DFT results

DFT (r2SCAN) predicts that NaCl-type CaTe has a volume per atom of 32.5 Å3/atom. Experiment gives CaTe (Fm-3m) a volume of 31.93 Å³/atom (diffraction).
SevenNet-0 (machine-learned potential) gives ordered SrZn0.5Cd0.5OTe in #8 a volume per atom of 26.0 Å3/atom.